At the revPBE level, Mg3Se2Te [#156] ((0001)-plane biaxial strain: +0.75%) shows a calculated minimum direct band gap of 1.887 eV.

At the GGA-PBEsol level, Cs2PbO3 [#63] ((001)-plane biaxial strain: +1%) shows a conduction-band effective mass of 0.44 m_e.

According to GGA-PBE, Zr2CN [#166] ((0001)-plane biaxial strain: +0.5%) has a calculated band gap of 0.0 eV.

According to PBE+D3(BJ)+SOC, cubic indium arsenide [#216] (-2% [001] uniaxial strain) has an atomic volume of 29 Å3/atom. Experiment gives unstrained InAs (F-43m) a volume of 27.79 Å³/atom (diffraction).

At the LDA level, GeHf2C2Sn [#156] shows a density of states within about 0.2 eV of the Fermi energy of 0.330 states/eV per atom.

According to LDA, spinel MgIn2O4 [Fd-3m] (at 1.5 GPa) has a calculated band gap of 1.9 eV.

At the GGA-PBEsol level, tetragonal zirconia (-1% [100] uniaxial strain) shows an atomic volume of 11 Å3/atom. As measured, unstrained ZrO2 (P42/nmc) has a volume of 11.13 Å³/atom (diffraction).

At the optB88-vdW level, BiSc3Se2Te4 [#160] shows a conduction-band effective mass of 0.74 m_e.